Calculated properties

PET-MAD-S 1.6 (machine-learned potential) run on Li2AuSb in F-43m finished: formation energy from the elements = -0.58 eV/atom
DFT (PBEsol) run on zincblende titanium(III) nitride finished: cell volume per atom = 11.8 A^3/atom [observed: TiN (Fm-3m): volume = 9.49 Å³/atom (diffraction)]